{"compound": "IrSn4", "space_group": "Ccce", "method": "PBEsol", "cell volume per atom [Å³/atom]": 23, "expt.": "IrSn4 (I41/acd): volume = 22.66 Å³/atom (diffraction)"}
{"compound": "potassium copper niobium selenide K2CuNbSe4", "space_group": "#70", "method": "PET-OMAD-S+D3(BJ) (machine-learned potential)", "cell volume per atom [Å³/atom]": 26}
{"compound": "Ba-Ca-Cd compound BaCaCd", "space_group": "#11", "method": "r2SCAN", "cell volume per atom [Å³/atom]": 43}
{"compound": "iron(II) niobate (FeNb2O6)", "space_group": "#12", "method": "HSE06", "cell volume per atom [Å³/atom]": 12, "expt.": "FeNb2O6 (Pbcn): volume = 11.47 Å³/atom (diffraction)"}
{"compound": "Ag2S3Si", "space_group": "#36", "method": "HSE06", "cell volume per atom [Å³/atom]": 22}
{"compound": "CGa3P3Si", "space_group": "#6", "method": "r2SCAN", "cell volume per atom [Å³/atom]": 17}
{"compound": "iron tetranitride (FeN4)", "space_group": "#2", "method": "MACE-MPA-0 (machine-learned potential)", "cell volume per atom [Å³/atom]": 7}
{"compound": "Cd4Au4InSn3", "space_group": "P-43m", "method": "PET-OMat-S (machine-learned potential)", "cell volume per atom [Å³/atom]": 24}